Computed values

PET-MAD-S 1.6 (machine-learned potential) predicts that the cobalt silicide Co$_3$Si (P6$_3$/mmc, hexagonal) (-1.2% uniaxial strain along [0001]) (remark: without LO-TO splitting) has a highest Γ-point phonon frequency of 403 cm^-1.

DFT-PBEsol gives the zirconium tantalum carbide ZrTaC$_2$ (P$\bar{3}$m1, trigonal) a near-Fermi-level density of states (DOS, window half-width ≈ 0.4 eV) of 0.256 states/eV per atom.

OFR2 gives TaIr2In (Fm-3m) a theoretical VBM–CBM gap of 0.00 eV.

BLYP predicts that the barium iron rhodium phosphide BaFeRhP$_2$ (I$\bar{4}$m2, tetragonal) (+1% uniaxial strain along [001]) has a near-Fermi-level density of states (DOS, window half-width ≈ 0.2 eV) of 0.436 states/eV per atom.

DFT (LDA) predicts that intermetallic TaFeIrZn (F$\bar{4}$3m, cubic) has a stiffness matrix element C44 of 136.8 GPa, a Poisson's ratio (Voigt–Reuss–Hill average) of 0.325, a longitudinal sound velocity v$_l$ (polycrystalline) of 5.196 km s⁻¹, an isotropic aggregate V$_S$ of 2.645 km s⁻¹ and a θ$_D$^el of 372.2 K.

WC predicts that intermetallic Ta$_2$Nb$_4$Mo$_3$W$_3$ (I4/mmm, tetragonal) has a near-Fermi-level density of states (DOS, window half-width ≈ 0.4 eV) of 0.747 states/eV per atom.

DFT-HSE06 predicts that LaCo2Ga2B (P4/mmm) (+2.25% shear strain between [100] and [001]) has a magnetization M of 0.35 μ_B/atom.

r2SCAN+SOC gives ordered Zr$_{0.5}$Ti$_{0.5}$ZnCuIn (P$\bar{4}$m2, tetragonal) a ΔE$_f$ of -0.12 eV/atom.

DFT-PBEsol gives SnCsO$_6$I (P312, trigonal) a ΔE$_f$ of -1.16 eV/atom.

DFT-PBEsol gives Sn4PbSe5 (I4/m) (at 8 GPa) a unit-cell edge length a of 9.112 angstrom, a c lattice constant of 5.761 angstrom, a calculated density of 7.477 g/cm3, a nearest-neighbor distance averaged over all atoms of 2.859 angstrom, a shortest Sn nearest-neighbour distance of 2.853 angstrom and a longest Sn–X distance (X = first-shell neighbor) of 2.882 angstrom.

In experiments on Mo3Si (Pm-3n), the volume is 14.61 Å³/atom (diffraction). HSE12s+SOC predicts that A15 Mo$_3$Si has a mean atomic volume of 14.3 Å³/atom.

MACE-MPA-0 (machine-learned potential) gives intermetallic Sc$_2$FeRuIn$_2$ (Amm2, orthorhombic) (+3.6% uniaxial strain along [100]) a strain-induced change in total energy of 9.895 meV atom⁻¹ and a σ$_{uniaxial}$ (tensile > 0) of 4.828 GPa.

vdW-DF-cx predicts that the niobium oxide NbO$_2$ (R3m, rhombohedral) has a near-Fermi-level density of states (DOS, window half-width ≈ 0.2 eV) of 0.814 states/eV per atom and an average Fermi velocity of 2.153 10⁵ m/s.

HISS predicts that gupeiite (Fe$_3$Si) (remark: doubtful) has a min. optical phonon freq. at Γ (imag. as negative) of 228.2 cm^-1.

DFT (LDA) predicts that the tin lead silicide Sn$_4$PbSi$_3$ (R3m, rhombohedral) has a theoretical VBM–CBM gap of 0.00 eV.

DFT-PBEsol gives the rubidium sodium yttrium chloride RbNa$_2$YCl$_6$ (R3, rhombohedral) a min. optical phonon freq. at Γ (imag. as negative) of 47.94 cm^-1, a relative permittivity ε$_r$ (electronic contribution, averaged over directions) of 2.634, a directionally averaged long-wavelength refractive index of 1.623 and a birefringence (n$_e$ − n$_o$) of -0.002.

When unstrained ZnCu2SiS4 (Pmn21) is measured, the volume is 18.26 Å³/atom (296 K, diffraction). SevenNet-l3i5 (machine-learned potential) gives wurtz-kesterite ZnCu$_2$SiS$_4$ (+2.4% biaxial strain in the (100) plane) a mean atomic volume of 18.8 Å³/atom.

r2SCAN+SOC gives SrZn2InGa (I4mm) (remark: doubtful: it includes the strain energy of another functional's geometry) a ΔE$_f$ of -0.38 eV/atom.

DFT-PBEsol predicts that the lanthanum gold palladium germanide LaAuPdGe$_2$ (I$\bar{4}$m2, tetragonal) has a basal-plane ρλ of 16.78 10⁻¹⁶ Ω m², a ρ × λ parallel to the c axis of 9.595 10⁻¹⁶ Ω m², a Poisson's ratio (Voigt–Reuss–Hill average) of 0.331, a longitudinal sound velocity v$_l$ (polycrystalline) of 4.120 km s⁻¹, an isotropic aggregate V$_S$ of 2.070 km s⁻¹ and a θ$_D$^el of 256.3 K.

When unstrained TiN (rock-salt (B1), Fm-3m) is measured, the band gap is 0 eV (a metal, no gap). DFT-PBEsol gives rock-salt TiN (Fm-3m) (-1.2% biaxial strain in the (111) plane) a theoretical VBM–CBM gap of 0.00 eV.

DFT-HSE06 predicts that Pb4S2SeTe (P4mm) (+4.5% uniaxial strain along [100]) has a theoretical VBM–CBM gap of 0.25 eV.

DFT-HSE06 predicts that CdPbBaO$_2$Br$_2$ (Cm, monoclinic) has a theoretical E$_g$^dir of 3.825 eV.

DFT-PBEsol predicts that intermetallic Rh$_2$ZnGa (P4/mmm, tetragonal) (remark: without LO-TO splitting) has a highest Γ-point phonon frequency of 237 cm^-1.

When BeTe (F-43m) is measured, the refractive index is 2.65 (at 589 nm). HSE06+BSE predicts that wurtzite BeTe has a BSE refractive index at 589 nm of 2.933.

DFT-r2SCAN gives intermetallic W$_3$Cr$_5$ (P4/mmm, tetragonal) (remark: without LO-TO splitting) a highest Γ-point phonon frequency of 343 cm^-1.

DFT (LDA) predicts that Zn3TeS2 (I212121) (+3% biaxial strain in the (001) plane) has a strain-induced change in total energy of 12.46 meV atom⁻¹ and an average of the two in-plane principal stresses (tension taken as positive) of 3.297 GPa.

PET-OMAD-S (machine-learned potential) gives the hafnium tin oxide HfSnO$_4$ (P2$_1$/m, monoclinic) a Hill shear modulus of 63.15 GPa, a modulus of elasticity (Hill average) of 166.6 GPa, a Poisson's ratio (Voigt–Reuss–Hill average) of 0.319, a longitudinal sound velocity v$_l$ (polycrystalline) of 5.210 km s⁻¹, an isotropic aggregate V$_S$ of 2.688 km s⁻¹ and a θ$_D$^el of 397.7 K.

SCAN predicts that MgZrN2 (R-3m) has a mean atomic volume of 11.4 Å³/atom.

HSE06+D3(BJ) predicts that W4S5Se3 (P3m1) (at 1.5 GPa) (remark: without LO-TO splitting) has a highest Γ-point phonon frequency of 467 cm^-1.

DFT-PBEsol gives intermetallic MgHfAu$_4$Zn$_2$ (P4/mmm, tetragonal) a near-Fermi-level density of states (DOS, window half-width ≈ 0.2 eV) of 0.371 states/eV per atom, a Hill shear modulus of 26.60 GPa, a modulus of elasticity (Hill average) of 74.63 GPa, a stiffness matrix element C11 of 176.6 GPa, a stiffness matrix element C12 of 86.77 GPa and a stiffness matrix element C13 of 120.8 GPa.

evGW0@r2SCAN gives the calcium cadmium zinc telluride CaCd$_2$Zn$_2$Te$_5$ (R3m, rhombohedral) a theoretical E$_g$^dir of 1.874 eV.

DFT (LDA) predicts that Hf2Mo2C3 (I4/mmm) has a near-Fermi-level density of states (DOS, window half-width ≈ 0.2 eV) of 0.514 states/eV per atom.